[HSE06] Lu2CuSe3Cl [P3m1]: calculated minimum vertical gap between the valence and conduction bands = 2.38 eV
[PBE] KMgF3 fluoroperovskite: calculated energy gap = 7.0 eV
[r2SCAN] ThB6 [Pm-3m], nonmagnetic calculation: average volume per atom = 10 A^3/atom; vs experiment: ThB6 (Pm-3m): volume 9.94 Å³/atom (diffraction)
[HSEsol] BaMgTeSe [P63mc]: calculated energy gap = 3.0 eV